Calculated properties

Crystal	Space group	System	Theory	Remark	Result	measured
Co$_3$PtN	No. 221	-	vdW-DF-cx	-	N(E) within ~0.2 eV of E$_F$ 1.095 states/eV per atom; spin polarisation of the electronic states near the Fermi level -64.45 %; largest on-site spin moment 1.499 μ_B	-
PbSi$_3$Ge$_4$	No. 6	-	r2SCAN	-	formation energy from the elements 0.13 eV per atom	-
Sc$_6$Al$_2$CO	No. 225	-	SevenNet-0 (machine-learned potential)	-	lowest ω$_{opt}$(Γ) (< 0 if imaginary) 68.27 cm⁻¹	-
Ga₂TeSSe	Cc, #9	-	HSE06	-	theoretical E$_{gap}$ 2.50 eV	-
Mg$_2$Al$_2$Te$_4$Se	No. 164	-	rVV10	-	lowest ω$_{opt}$(Γ) (< 0 if imaginary) 27.60 cm⁻¹	-
Ba$_2$HfZrO$_6$	No. 225	at 10 GPa	PET-OMat-S (machine-learned potential)	-	mean atomic volume 14.2 Å³ per atom	-
rock-salt ZnO	Fm-3m	+0.5% uniaxial strain along [001]	r2SCAN	without LO-TO splitting	highest-frequency Γ mode without LO–TO splitting 247 cm⁻¹	ZnO (P63mc): highest zone-centre phonon 552 cm⁻¹ (the silent B1 mode, at 10 K, by inelastic neutron scattering, on a single crystal)
CeIrGa$_3$	No. 42	-	LDA	-	mean atomic volume 18.3 Å³ per atom	-
LiTaN$_2$	No. 122	-	LDA	doubtful: it includes the strain energy of another functional's geometry	formation energy from the elements -1.20 eV per atom	-
Sn$_4$GeSi$_3$	No. 8	-	LDA	doubtful	average electron effective mass 0.13 mₑ	-
RaTiO$_3$	No. 221	on the lattice of RaHfO3	LDA	without LO-TO splitting	highest-frequency Γ mode without LO–TO splitting 406 cm⁻¹	-
Hg$_4$STe$_3$	No. 25	-	PET-MAD-S 1.6 (machine-learned potential)	-	compression modulus 41 GPa	-
La2GaGe3	C2	-	SevenNet-0 (machine-learned potential)	doubtful: it relaxed to a cell whose proportions differ from the given one's by over 8%	frequency of the highest optical mode at Γ in the computed cell 213.2 cm⁻¹	-
antimony tritelluride (Sb$_2$Te$_3$)	No. 43	-	PBEsol	doubtful: it relaxed to a cell whose proportions differ from the given one's by over 8%	mean atomic volume 32.0 Å³ per atom	Sb2Te3 (R-3m): volume 31.24 Å³/atom (diffraction)
SnPbGe2Te6	P312	-0.5% biaxial strain in the (0001) plane	LDA	-	N(E) within ~0.2 eV of E$_F$ 0.368 states/eV per atom; strain energy per atom 0.290 meV/atom; average in-plane normal stress (+ tensile, − compressive) -0.345 GPa	-
HfMnPtRh	No. 216	-	LDA	-	magnetic moment 1.03 μB/atom	-
Mg$_2$Sb$_2$O$_7$	No. 12	-	PBEsol	-	reciprocal of the direction-averaged inverse hole effective mass 4.139 mₑ; VRH shear modulus G 36.91 GPa; E$_{VRH}$ 97.36 GPa; isotropic Poisson ratio (VRH) 0.319; aggregate compressional wave velocity V$_P$ 5.590 km s⁻¹	-
Cs$_2$AgBr	No. 123	-	HSE06	-	density ρ 4.227 g/cm3; average nearest-neighbour interatomic distance 3.831 angstrom; a-axis length 4.431 angstrom; lattice constant c 9.074 angstrom; mean distance d$_{avg}$ of the 8 nearest atoms from the Br site 3.791 angstrom	-
Zr3S2Se4	P-3m1	-	rVV10	without LO-TO splitting	highest-frequency Γ mode without LO–TO splitting 306 cm⁻¹	-
Zr$_2$Nb$_2$CN	No. 10	on the lattice of Zr2Mo2CN	r2SCAN+D3(BJ)	-	N(E) within ~0.2 eV of E$_F$ 0.514 states/eV per atom	-
Zr$_2$PtPdGa$_2$	No. 187	-	LDA	-	theoretical E$_{gap}$ 0.00 eV	-
Ti$_3$Mo$_2$Rh	No. 123	-	PBEsol	-	N(E) within ~0.2 eV of E$_F$ 0.989 states/eV per atom	-
Mo₂WHfSe₈	C2, #5	-	rVV10	-	lowest ω$_{opt}$(Γ) (< 0 if imaginary) 49.40 cm⁻¹	-
MnGaGe	No. 129	-1.6% uniaxial strain along [100]	BEEF-vdW	-	theoretical E$_{gap}$ 0.00 eV	-
Zr$_2$TaIr	No. 131	-	PET-MAD-S 1.6 (machine-learned potential)	-	lowest ω$_{opt}$(Γ) (< 0 if imaginary) 76.07 cm⁻¹	-
NbRuIrMo	No. 47	-	HSE06	-	formation energy from the elements -0.28 eV per atom	-
MgBe$_2$Sb$_2$	No. 164	-	r2SCAN	-	mean atomic volume 20.3 Å³ per atom	-
K$_3$ScCl$_6$	No. 148	+1.6% uniaxial strain along [0001]	HSE06	-	lowest ω$_{opt}$(Γ) (< 0 if imaginary) 53.43 cm⁻¹	-
In$_4$N$_2$PAs	No. 160	-	HISS	-	theoretical E$_{gap}$ 0.00 eV	-
Al$_4$NP$_2$Bi	No. 25	-	PET-OMAD-S (machine-learned potential)	-	VRH shear modulus G 28.57 GPa; E$_{VRH}$ 76.79 GPa; isotropic Poisson ratio (VRH) 0.344; aggregate compressional wave velocity V$_P$ 5.343 km s⁻¹; shear sound speed (polycrystalline) 2.607 km s⁻¹; Debye temperature from elastic wave velocities 324.5 K	-
Mg$_4$VO$_5$	No. 87	-	r2SCAN	not the ground state	formation energy from the elements -2.80 eV per atom	-
Cs2ZnCl4	I4/mmm	-	PBEsol+D3	doubtful	reciprocal of the direction-averaged inverse hole effective mass 1.524 mₑ	-